Calculated properties

With DFT-PBEsol, we obtain for K2CaSn2S4 (C2/m, no. 12) ((100)-plane biaxial strain: +1.2%) a longest distance from S to its first shell of neighbours of 2.817 Å and a strain normal to the (100) plane of -1.444 %.
With PET-OMat-S (machine-learned potential), we obtain for Al2B4AsP5 (Cm, no. 8) a bulk modulus of 111 GPa.
With DFT-HSE06, we obtain for Mg2HfTiO6 (R3, no. 146) (-1.5% uniaxial strain parallel to [0001]) a calculated band gap of 5.42 eV.
Calculations on LaPd2Si (R-3m, no. 166) with DFT-r2SCAN yield a density of states within about 0.2 eV of the Fermi level of 0.478 states/eV per atom and a mean Fermi velocity of 6.109 10⁵ m/s.
With DFT-PBEsol, we obtain for NaGaGeSe4 (I-4, no. 82) a formation energy of -0.57 eV per atom.
With vdW-DF2, we obtain for WZ indium monoarsenide (-1.6% uniaxial strain parallel to [0001]) an energy relative to the unstrained cell of 1.916 meV/atom and a uniaxial stress, positive in tension of -1.170 GPa.
Calculations on Lu2S2Te (Immm, no. 71) with DFT-PBEsol yield a formation energy of -1.80 eV per atom.
Calculations on CsPdO6Cl (P312, no. 149) with MACE-MPA-0+D3(BJ) (machine-learned potential) yield a lowest optical phonon at the zone centre (negative if imaginary) of 17.48 cm⁻¹.
With DFT-PBEsol, we obtain for Ta2Ru3Al (Cmmm, no. 65) a resistivity at 300 K of 68.1 μΩ cm.
With DFT-r2SCAN, we obtain for TiSiC2 (R3m) (+2% biaxial strain in the (0001) plane) a lattice constant a of 3.247 Å, a lattice constant c of 31.65 Å, a density of 3.446 g/cm³, a mean distance to the nearest neighbour of 1.946 Å, a shortest distance from Si to its first shell of neighbours of 1.882 Å and a longest distance from Si to its first shell of neighbours of 1.970 Å.
With DFT-PBEsol, we obtain for ScGaAl2N4 (Cm, no. 8) (ε = -3% along [001], all other strain components zero) a mean distance to the nearest neighbour of 1.904 Å, a shortest distance from Al to its first shell of neighbours of 1.863 Å and a longest distance from Al to its first shell of neighbours of 1.932 Å.
With DFT-HSE06, we obtain for cadmium orthosilicate (I-42d, no. 122) (in the unit cell of Zn2SiO4) a calculated smallest direct gap of 3.476 eV.
Calculations on Zn2MgAl2 (I4/mmm, no. 139) with DFT-PBEsol yield a lowest optical phonon at the zone centre (negative if imaginary) of 111.0 cm⁻¹, a resistivity from phonons at 300 K (in the basal plane) of 6.494 μΩ cm, a resistivity from phonons at 300 K (along c) of 20.91 μΩ cm, an electron-phonon coupling constant λ of 0.418 and an electrons' mean free path at 300 K of 14.01 nm.
With DFT (LDA), we obtain for SbTe2Se3 (Pm) a density of states within about 0.4 eV of the Fermi level of 0.453 states/eV per atom and a highest zone-centre vibration of the computed cell of 177.5 cm⁻¹.
Calculations on zinc monosulfide (P3m1, no. 156) ((10-10)-plane biaxial strain: -1%) with DFT-HSE06 yield a lattice constant c of 31.02 Å, a density of 4.101 g/cm³, a mean distance to the nearest neighbour of 2.337 Å, a shortest distance from Zn to its first shell of neighbours of 2.336 Å, a longest distance from Zn to its first shell of neighbours of 2.347 Å and a strain normal to the (10-10) plane of 0.812 %. Measurements on unstrained ZnS (β, hexagonal 6mm, P63mc) find a density of 4.1 g/cm³ (single crystal).
With DFT (LDA), we obtain for Ga2Se2Te (R-3m) (on the lattice of Sb2Se2Te) (remark: without LO-TO splitting) a highest zone-center phonon frequency of 186 cm⁻¹.
With DFT (LDA), we obtain for scheelite-type ScVO4 (I41/a) a volume of 9.9 Å³ per atom. Experimentally, ScVO4 (I41/amd) has a volume of 11.72 Å³/atom (diffraction).
With r2SCAN+rVV10, we obtain for Pb5SnS5Te (P3m1, no. 156) ((11-20)-plane biaxial strain: -2%) a volume of 27.5 Å³ per atom.
Calculations on Al4N3P (Cm) with DFT (LDA) yield a formation energy of -1.21 eV per atom.
Calculations on Mo2IrRh (I4/mmm, no. 139) with DFT-PBEsol yield a resistivity times mean free path, ρλ (mean over directions) of 7.362 10⁻¹⁶ Ω m², a resistivity times mean free path, ρλ (in the basal plane) of 6.977 10⁻¹⁶ Ω m², a resistivity times mean free path, ρλ (along c) of 8.278 10⁻¹⁶ Ω m², a Poisson's ratio (Hill average) of 0.263, a longitudinal speed of sound in a polycrystal of 6.309 km/s and a transverse speed of sound in a polycrystal of 3.579 km/s.
With GFN1-xTB (tight binding), we obtain for Si7C (I-42m) (at 5 GPa) a calculated smallest direct gap of 0.513 eV.
Calculations on C11b molybdenum digermanide with DFT-PBEsol yield a calculated band gap of 0.00 eV. Experiment gives MoGe2 (phase not stated) a band gap of 0 eV (metallic, no gap).
With rVV10, we obtain for ytterbium oxide chloride (R-3m, no. 166) (P = 2 GPa) (remark: without LO-TO splitting) a highest zone-center phonon frequency of 443 cm⁻¹.
With DFT (LDA), we obtain for Sn2SiGeSe6 (R3) a density of states within about 0.4 eV of the Fermi level of 0.384 states/eV per atom, a shear modulus (Hill average) of 17.45 GPa, a Young's modulus (Hill average) of 47.28 GPa, a highest zone-centre vibration of the computed cell of 297.1 cm⁻¹, an energy of mixing from SnGeSe3 and SnSiSe3 in the R-3 structure of 6.665 meV/atom and a Poisson's ratio (Hill average) of 0.354.
Calculations on Lu2AlInO6 (P21/c) with MACE-MPA-0+D3(BJ) (machine-learned potential) yield a bulk modulus of 187 GPa.
With DFT (LDA), we obtain for plumbic oxide (Pnnm, no. 58) a lowest optical phonon at the zone centre (negative if imaginary) of 16.72 cm⁻¹.
With r2SCAN+D3(BJ), we obtain for HfPbSe3Te (P3m1, no. 156) ((0001)-plane biaxial strain: +0.8%) a lowest optical phonon at the zone centre (negative if imaginary) of 17.54 cm⁻¹.
With DFT-PBEsol, we obtain for FrAlO2 (Fd-3m, no. 227) (remark: without LO-TO splitting) a highest zone-center phonon frequency of 866 cm⁻¹.
Calculations on Lu2Y2GaN5 (R-3m) with DFT-r2SCAN yield a mean electron effective mass of 0.29 electron masses.
Calculations on CoNi3Cu2 (P2/m) with DFT-r2SCAN yield a formation energy of 0.05 eV per atom.
Calculations on Ti2Pt2S6TeSe (Cm, no. 8) with r2SCAN+D3(BJ) yield a mean distance from the Ti site to its 6 nearest neighbours of 2.478 Å.
With WC+SOC, we obtain for L1₂-ordered Pt3Ag (+2% uniaxial strain parallel to [110]) a density of states within about 0.2 eV of the Fermi level of 0.995 states/eV per atom and a mean Fermi velocity of 3.564 10⁵ m/s.